Computed values

r2SCAN meta-GGA gives ZrPtBe intermetallic (P63/mmc) (nonmagnetic calculation) an atomic volume of 15.7 Å3/atom.
DFT (PBE) gives spinel V2CuS4 an atomic volume of 17.0 Å3/atom.
HSE06 hybrid DFT gives anti-Ruddlesden-Popper Bi2Ba4O an atomic volume of 37.4 Å3/atom.
r2SCANh predicts that CuBaO2Br (Cmcm) has an atomic volume of 21.8 Å3/atom.
r2SCAN meta-GGA predicts that the tantalum molybdenum oxide TaMoO4 (C2/m) has an atomic volume of 11.6 Å3/atom.
r2SCAN+U predicts that trimanganese tetraoxide (I-42m) has an atomic volume of 13.3 Å3/atom. As measured, Mn3O4 (I41/amd) has a volume of 11.25 Å³/atom (295 K, diffraction).
r2SCAN+rVV10 gives the nickel manganese iodide NiMnI (P-3m1) an atomic volume of 21.7 Å3/atom.
HSEsol predicts that the rubidium arsenide Rb3As7 (Cm) has an atomic volume of 35.6 Å3/atom. In the lab, Rb3As7 (P21/c) shows a volume of 33.38 Å³/atom (diffraction).
r2SCAN meta-GGA gives Ca18B7N7F36 (P3) an atomic volume of 13.0 Å3/atom.
r2SCAN meta-GGA gives SrLaZn2Sn2 intermetallic (P-3m1) an atomic volume of 27.4 Å3/atom.
DFT (PBE) gives the barium iridium germanide BaIr2Ge2 (I4/mmm) an atomic volume of 21.5 Å3/atom.
r2SCAN+U predicts that the manganese iron fluoride MnFeF4 (I41md) has an atomic volume of 12.7 Å3/atom.
r2SCAN meta-GGA predicts that La5CAs3 (P63/mcm) (nonmagnetic calculation) has an atomic volume of 26.3 Å3/atom.
r2SCAN+U+rVV10 predicts that the zinc molybdenum chloride ZnMoCl4 (C2/m) has an atomic volume of 26.1 Å3/atom.
r2SCAN+D4 gives Ge2H2O3 (R-3) an atomic volume of 13.8 Å3/atom.
r2SCAN meta-GGA predicts that the strontium beryllium silicide SrBeSi (P63/mmc) has an atomic volume of 21.6 Å3/atom.